DFT results

tetragonal BaO₂ by HSE → calculated Eg^dir 3.820 eV
Sr₂InTaO₆ (#225) by HSE → calculated Eg^dir 5.983 eV [observed: Sr2InTaO6 (P21/c): band gap = 3.84 eV (powder, diffuse reflectance)]
ordered AlP₀.₈₇₅As₀.₁₂₅ (#160) by DD-RSH-CAM → calculated Eg^dir 3.170 eV
ordered SrS₀.₂₅Se₀.₇₅ (#47) by r2SCANh+SOC → calculated Eg^dir 3.145 eV
CsScSe₂ (#15) by HSE → calculated Eg^dir 3.089 eV
MgSnSeO6 (P312) by DD-RSH-CAM → calculated Eg^dir 5.650 eV
BaMg₂O₃ (#71), P = 12 GPa by HSE → calculated Eg^dir 5.147 eV
MgZn₄SSe₄ (#119), under uniaxial strain of -1% in the [001] direction by HSE → calculated Eg^dir 2.696 eV, ΔE vs. the undeformed cell 0.340 meV atom⁻¹, uniaxial stress (tension positive) -0.466 GPa